With PBE+D4, we obtain for trigonal Al2InAs3 (No. 156) an atomic volume of 24.7 Å^3/atom.
As measured, unstrained NiS (P63/mmc) has a volume of 13.60 Å³/atom (diffraction). Calculations on hexagonal nickel(II) sulfide (+1.2% isotropic strain within the (0001) plane) with DFT (PBEsol) yield an atomic volume of 12.9 Å^3/atom.
Calculations on PbSi3Ge4 (P3m1) with SevenNet-0 (machine-learned potential) yield an atomic volume of 24.7 Å^3/atom.
With DFT-LDA, we obtain for cubic Cu4ScY3 (No. 229) (-3% isotropic strain within the (001) plane) an atomic volume of 17.8 Å^3/atom.
Calculations on rhombohedral VTa4C5 (No. 166) with DFT (PBE) yield an atomic volume of 10.8 Å^3/atom.
With MACE-MPA-0 (machine-learned potential), we obtain for tetragonal SnMgTe2 (No. 123) an atomic volume of 30.0 Å^3/atom.
With PET-OMat-S+D3(BJ) (machine-learned potential), we obtain for monoclinic In8P3As5 (No. 6) an atomic volume of 27.4 Å^3/atom.
With PET-OMAD-S (machine-learned potential), we obtain for orthorhombic AgW6 (No. 69) (-1.6% isotropic strain within the (100) plane) an atomic volume of 15.6 Å^3/atom.
Calculations on W2SSe3 (P-6m2) (-2% uniaxial strain along [11-20]) with PET-MAD-S 1.6+D3(BJ) (machine-learned potential) yield an atomic volume of 19.8 Å^3/atom.
Measurements on CdS (F-43m) find a volume of 24.81 Å³/atom (diffraction). Calculations on zinc-blende CdS (F-43m) with SevenNet-0 (machine-learned potential) yield an atomic volume of 26.2 Å^3/atom.
Calculations on trigonal Ge2Ga2O5 (No. 164) (at p = 1 GPa) with DFT-LDA yield an atomic volume of 11.2 Å^3/atom.
With DFT (PBEsol), we obtain for Mn2S3 (R-3c) an atomic volume of 14.5 Å^3/atom.
With PBE+D3, we obtain for NaBiF2I2 (P4mm) an atomic volume of 25.1 Å^3/atom.
In the lab, GaAs (F-43m) shows a volume of 22.59 Å³/atom (diffraction). With SCAN, we obtain for wurtzite gallium arsenide an atomic volume of 22.7 Å^3/atom.
Experimentally, unstrained Fe3C (Pnma) has a volume of 9.69 Å³/atom (280 K, diffraction). Calculations on cementite (Fe3C) (Pnma) (-2% uniaxial strain along [001]) with SevenNet-0 (machine-learned potential) yield an atomic volume of 9.4 Å^3/atom.
Calculations on trigonal La2Au2GePb (No. 156) with rSCAN yield an atomic volume of 25.5 Å^3/atom.